First-principles data

According to DFT (r2SCAN), M-type erbium tantalate has an energy of formation of -3.6 eV per atom.
At the DFT (r2SCAN) level, Mg₈Al₁₅RuO₃₂ (R3̄m) shows an energy of formation of -3.1 eV per atom.
According to DFT (r2SCAN), Na₂ZnSnS₄ (Pc) has an energy of formation of -1.0 eV per atom.
At the DFT (r2SCAN) level, CaAl₂Ge₂ (P3̄m1) shows an energy of formation of -0.5 eV per atom.
At the DFT (r2SCAN) level, Mo₂AlGe₃ (P3₂12) shows an energy of formation of -0.2 eV per atom.
At the r²SCAN+rVV10 level, TiNbP (Pnma) (no spin) shows an energy of formation of -1.1 eV per atom.
At the r²SCAN+rVV10 level, LiCaAs (Pnma) shows an energy of formation of -1.2 eV per atom.
According to DFT (r2SCAN), Sn₄GeTe₄Se (R3m) has an energy of formation of -0.2 eV per atom.
According to DFT (r2SCAN), KAuBr₃ (Pm3̄m) has an energy of formation of -0.9 eV per atom.
According to r²SCAN+rVV10, Y₅CuPb₃ (P6₃/mcm) has an energy of formation of -0.7 eV per atom.
According to DFT (r2SCAN), Cu2SiTe3 (Cc) has an energy of formation of -0.1 eV per atom.
At the r²SCAN+rVV10 level, (H₃O)₄HfWF₁₂ (C2/m) shows an energy of formation of -2.0 eV per atom.
At the r²SCANh level, AuScS2 (R-3m) shows an energy of formation of -1.4 eV per atom.
According to DFT (r2SCAN), Nb₄₈C₁₆As (P1) (no spin) has an energy of formation of -0.3 eV per atom.
According to DFT (r2SCAN), ZrNb2Tc (Immm) has an energy of formation of -0.2 eV per atom.
At the r²SCAN+rVV10 level, Ac₃In₁₁ (Immm) shows an energy of formation of -0.5 eV per atom.
At the r²SCAN+rVV10 level, silicon monotelluride (Cmc2₁) shows an energy of formation of 0.0 eV per atom.
At the vdW-DF-cx level, PbAuO₂ (P1̄) shows an energy of formation of -0.7 eV per atom.
At the DFT (r2SCAN) level, MnFeAs (P-62m) shows an energy of formation of -0.2 eV per atom.
At the r²SCAN+D4 level, AsSe₂ (C2/m) shows an energy of formation of -0.1 eV per atom.
At the DFT (r2SCAN) level, B2 OsAl shows an energy of formation of -0.4 eV per atom. In experiments on it, the formation enthalpy is -0.399 eV/atom (powder, direct synthesis calorimetry).
According to optB86b-vdW, LiGe₃AsTe₅ (Cm) has an energy of formation of -0.2 eV per atom.
According to DFT (r2SCAN), LaGd₇Ga₈O₂₄ (Cm) has an energy of formation of -2.9 eV per atom.
According to DFT (r2SCAN), PrCuO2 (R-3m) has an energy of formation of -2.4 eV per atom.
At the DFT (r2SCAN) level, CdAl₂ (P3̄m1) shows an energy of formation of 0.1 eV per atom.
At the DFT (r2SCAN) level, NaLaNi (Cmcm) shows an energy of formation of -0.1 eV per atom.
At the DFT (r2SCAN) level, MgSnN2 (Pna21) shows an energy of formation of -0.5 eV per atom.
At the DFT (r2SCAN) level, PdSbSe (P2₁3) shows an energy of formation of -0.4 eV per atom.
According to DFT (r2SCAN), RuPt₂ (Immm) has an energy of formation of 0.0 eV per atom.
At the DFT (r2SCAN) level, Ta₅Pd₂ (I4/mmm) shows an energy of formation of -0.2 eV per atom.
At the DFT (r2SCAN) level, NASICON-type NaTi₂(AsO₄)₃ shows an energy of formation of -2.1 eV per atom.
According to DFT (r2SCAN), MgZr3O (Cmcm) has an energy of formation of -1.1 eV per atom.